First-principles data

According to PBE+D4, the (110) surface of CuGaAl (F-43m, no. 216) (thickness t = 12.2 Å) has a work function of 4.5 eV. At the SCAN level, the (100) surface of ordered TiSi0.5Ge0.5 (C2/m, no. 12) (thickness t = 8.7 Å) shows a work function of 3.7 eV. According to DFT-PBE, a (110) film of GeSe2 (about 7 Å thick, with O for the outermost Se) has a work function of 4.8 eV. According to DFT (LDA), the (010) surface of Pd3P (Pnma) (7.4 Å film) has a work function of 4.9 eV. At the DFT (LDA) level, the (11-20) surface of PdSe (P63/mmc, no. 194) (thickness t = 5.7 Å) shows a work function of 5.2 eV. At the DFT (LDA) level, a sheet of 2H-TaS2 (P63/mmc) (2 layers) shows a work function of 6.2 eV. Measurements on TaS2 (P63/mmc) find a work function of 5.6 eV. At the DFT (LDA) level, the (110) surface of ordered Zr0.5Ti0.5C (P4/mmm, no. 123) (thickness t = 4.5 Å) shows a work function of 3.7 eV. At the DFT-PBEsol level, the (010) surface of AgAu2 (Immm, no. 71) (thickness t = 10.2 Å) shows a work function of 4.9 eV.